DFT results

DFT-LDA run on NNbSiW (Pmm2) finished: calculated bandgap energy = 0.00 eV
HSE06 hybrid DFT run on AlGaSSe2TeZn (P1) finished: calculated bandgap energy = 2.67 eV
HSE06 hybrid DFT run on Cl2Cs2I2Sn (I4/mmm), biaxially strained by +1.6% in the (100) plane, cell otherwise fixed finished: calculated bandgap energy = 2.21 eV; vs observed: unstrained Cl2Cs2I2Sn (I4/mmm): band gap 2.62 eV
PBE0 run on 2H-CuO2Y finished: calculated bandgap energy = 4.87 eV; vs observed: CuO2Y (phase not stated): optical gap 3.5 eV
HSE06 hybrid DFT run on ordered Hf0.75Ti0.25O2 (P-43m) finished: calculated bandgap energy = 5.19 eV
r2SCAN+SOC run on GaIrRhZn (F-43m), +1.5% (110) biaxial strain finished: calculated bandgap energy = 0.00 eV
HSE06 hybrid DFT run on scandium vanadate (P2/c), pressurized to 6 GPa finished: calculated bandgap energy = 3.36 eV; vs observed: ScVO4 (I41/amd) at ambient pressure: optical gap 3.49 eV (77 K, lowest band of the luminescence excitation spectrum)
HSE06 hybrid DFT run on Ag2CdHfS2Te2 (Fmm2) finished: calculated bandgap energy = 1.37 eV
r2SCAN+SOC run on CuGeSbTe (R3m) finished: calculated bandgap energy = 0.00 eV
HISS run on Zr4ZnGa (I422) finished: calculated bandgap energy = 0.00 eV
SCAN run on AlO6Sr2Ti (Fm-3m), at the lattice parameters of Sr2ZrAlO6 finished: calculated bandgap energy = 0.00 eV
GGA-PBEsol run on CoLu6Ni4Rh (I4/mmm) finished: calculated bandgap energy = 0.00 eV
HSE06 hybrid DFT run on Al4P3As (Amm2), on the lattice of Ga4P3As finished: calculated bandgap energy = 2.02 eV
HSE06 hybrid DFT run on ScF3 (Pm-3m) finished: calculated bandgap energy = 8.82 eV
HSE06 hybrid DFT run on Li2SiF6 (P-31m) finished: calculated bandgap energy = 11.22 eV
r2SCAN+SOC run on MoV (Imma) finished: calculated bandgap energy = 0.00 eV